First-principles data

1. BaB2PbO6 in No. 148, (10-10)-plane biaxial strain: +1%: DFT-r2SCAN cell parameter along the c axis 18.38 Å, calculated density 5.529 g cm⁻³, mean nearest-neighbour (NN) spacing 1.590 Å, smallest first-neighbour distance of barium 2.710 Å, longest center-to-vertex distance in the Ba coordination polyhedron 2.724 Å, out-of-plane strain normal to (10-10) -0.868 %
2. BSiPN4 in No. 146, (10-10)-plane biaxial strain: +1.5%: DFT-r2SCAN cell parameter along the c axis 13.76 Å, calculated density 2.491 g cm⁻³, mean nearest-neighbour (NN) spacing 1.503 Å, smallest first-neighbour distance of boron 1.448 Å, longest center-to-vertex distance in the B coordination polyhedron 1.461 Å, out-of-plane strain normal to (10-10) -0.688 %
3. YbNi2Si2 in No. 139, (100)-plane biaxial strain: -0.75%: DFT-r2SCAN cell parameter along the c axis 9.485 Å, calculated density 7.923 g cm⁻³, mean nearest-neighbour (NN) spacing 2.419 Å, smallest first-neighbour distance of ytterbium 3.021 Å, longest center-to-vertex distance in the Yb coordination polyhedron 3.090 Å, out-of-plane strain normal to (100) 0.592 %
4. BaRh2GaAs in No. 107, (100)-plane biaxial strain: +1%: DFT-r2SCAN cell parameter along the c axis 12.22 Å, calculated density 7.489 g cm⁻³, mean nearest-neighbour (NN) spacing 2.631 Å, smallest first-neighbour distance of rhodium 2.416 Å, longest center-to-vertex distance in the Rh coordination polyhedron 2.466 Å, out-of-plane strain normal to (100) -0.720 %
5. Mg3Co2Ga in No. 123: DFT-PBEsol (remark: doubtful) cell parameter along the c axis 9.608 Å
6. chalcopyrite CuGaSe2 in I-42d, +1.6% uniaxial strain along [100]: DFT-HSE06 cell parameter along the c axis 11.04 Å, calculated density 5.429 g cm⁻³, mean nearest-neighbour (NN) spacing 2.434 Å, smallest first-neighbour distance of selenium 2.430 Å, longest center-to-vertex distance in the Se coordination polyhedron 2.443 Å, mean transverse normal strain -0.559 % [experimental value: unstrained CuGaSe2 (chalcopyrite, I-42d): a = 5.614, c = 11.022 Å (X-ray diffraction), density 5.56 g/cm³]
7. In2Al2PAs3 in No. 156, (10-10)-plane biaxial strain: +2.4%: DFT-HSE06 cell parameter along the c axis 13.88 Å, calculated density 4.351 g cm⁻³, mean nearest-neighbour (NN) spacing 2.496 Å, smallest first-neighbour distance of aluminum 2.408 Å, longest center-to-vertex distance in the Al coordination polyhedron 2.535 Å, out-of-plane strain normal to (10-10) -1.522 %
8. gray Se, (0001)-plane biaxial strain: +4.5%: r2SCAN+D3(BJ) cell parameter along the c axis 4.937 Å, calculated density 4.522 g cm⁻³, mean nearest-neighbour (NN) spacing 2.371 Å, smallest first-neighbour distance of selenium 2.371 Å, longest center-to-vertex distance in the Se coordination polyhedron 2.371 Å, out-of-plane strain normal to (0001) -1.667 % [experimental value: unstrained Se (hexagonal chains, P3121): density 4.81 g/cm³ (298 K); unstrained Se (trigonal chain structure, P3121): a = 4.368, c = 4.958 Å (x-ray diffraction)]